MoCrB4 [P6/mmm] by r²SCAN => crystal density 6.36 g/cm³, energy above the lowest-energy combination of other phases 50 meV per atom, E_coh 6.00 eV/atom, electronic density of states at the Fermi level N(EF) 0.28 per eV per atom
TlHg4F5 [P4/nmm] by r2SCAN+rVV10 => net magnetization 0.00 μB per atom
lead gallium chloride Pb2GaCl7 [Cmc21] by HSE => calculated Eg^dir 4.86 eV
La2ScTiO6 [P21/c] by r²SCAN => E_f -3.67 eV/atom
lithium magnesium vanadium oxide LiMgVO4 [Cmcm] by GGA-PBE => net magnetization 0.00 μB per atom
AcMn2GeN [Cmcm] by r²SCAN => E_f -0.83 eV/atom
gadolinium scandium sulfide Gd3ScS6 [Pmn21] by GGA-PBE => mean atomic volume 21.4 A^3/atom
Ruddlesden-Popper K3Mn2F7 by r²SCAN => mean atomic volume 15.6 A^3/atom
BN [F-43m] by HSE => calculated VBM–CBM gap 5.78 eV [experiment: band gap = 6.2 eV (zincblende, 298 K)]
cesium lithium manganese arsenide CsLiMn2As2 [P4/nmm] by r2SCAN+rVV10 => mean atomic volume 22.8 A^3/atom
Fe4Ni5Ge3 [P4/mmm] by r²SCAN => modulus of rigidity (G) 80 GPa, E 211 GPa
barium lead mercury fluoride BaPbHgF6 [P3m1] by HSE => calculated VBM–CBM gap 3.62 eV
tetragonal MgH2 by r2SCAN, at 300 K with vibrations => vibrationally corrected r²SCAN volume at room temperature 10.47 A^3/atom [experiment: volume = 10.27 Å³/atom (diffraction)]
yttrium magnesium hydride Y3Mg2H4 [I4/mmm] by r²SCAN => crystal density 3.55 g/cm³, energy above the lowest-energy combination of other phases 14 meV per atom, E_coh 3.35 eV/atom, electronic density of states at the Fermi level N(EF) 0.34 per eV per atom
FeMoO4Cl [P4/nmm] by r2SCAN+U => mean atomic volume 17.0 A^3/atom [experiment: volume = 16.24 Å³/atom (diffraction)]
Zr-Zn-Al compound ZrZnAl2 [I4/mmm] by r²SCAN => crystal density 5.23 g/cm³, energy above the lowest-energy combination of other phases -20 meV per atom, E_coh 4.10 eV/atom, electronic density of states at the Fermi level N(EF) 0.23 per eV per atom
SrGe(BO3)2 [R-3] by AFQMC on cohesion (with the RPA's size correction) => cohesive energy from auxiliary-field quantum Monte Carlo 6.06 eV/atom, proportion of the cohesion energy arising from correlation effects 31 %
thallium strontium iodide TlSrI3 [Pnma] by r2SCAN+rVV10 => mean atomic volume 40.0 A^3/atom
nickel platinum boride NiPt2B2 [P63/mmc] by r²SCAN => bulk modulus K 234 GPa
V5Si2O13 [P1] by r2SCAN+U => crystal density 4.09 g/cm³
magnesium sulfide MgS [P63/mmc] by r²SCAN => wavenumber of the strongest IR band 334 cm-1, integrated molar absorption coefficient of the strongest IR line 514 km/mol per formula unit, total IR intensity per unit volume 21.65 km/mol per Å³, maximum zone-center phonon frequency without the nonanalytic correction 334 cm-1 [experiment: MgS (Fm-3m): highest zone-centre phonon = 240 cm⁻¹ (infrared spectroscopy)]
rubidium cobalt iodide Rb2CoI4 [P21/m] by r²SCAN => calculated VBM–CBM gap 1.86 eV
manganese vanadium oxide Mn2V2O9 [Immm] by r2SCAN+U => E_f -1.89 eV/atom
KZr2AsTe2 [P63/mmc] by r²SCAN => net magnetization 0.00 μB per atom
Ba3MnRu2O9 [R-3m] by r2SCAN+U => crystal density 6.56 g/cm³, energy above the lowest-energy combination of other phases -8 meV per atom, electronic density of states at the Fermi level N(EF) 0.14 per eV per atom
NaSrFeH6 [F-43m] by r²SCAN => mean atomic volume 10.8 A^3/atom
Ti-Co-Bi compound TiCoBi [F-43m] by the RPA on formation and cohesion (on PBEsol's orbitals) (remark: from hcp Ti and ferromagnetic hcp Co) => energy of formation from the elements within the RPA -0.37 eV/atom
CaGeO3 perovskite [Pnma] by r²SCAN => calculated VBM–CBM gap 2.88 eV
Sr2ZnWO6 [P21/c] by r²SCAN => crystal density 6.92 g/cm³, energy above the lowest-energy combination of other phases -12 meV per atom, E_coh 5.72 eV/atom
KNiAsO4 [R-3] by r²SCAN => maximum local magnetic moment 1.66 μB, μ_0M_s 0.00 T, energy by which FM order is favored over the best competing order -5 meV per magnetic atom [experiment: ordered moment = 1.8 μB (for Ni, neutron powder diffraction)]
vanadium ruthenium phosphide VRuP [P-62m] by r²SCAN => net magnetization 0.00 μB per atom
tetragonal perovskite SrSnO3 by HSE => net magnetization 0.00 μB per atom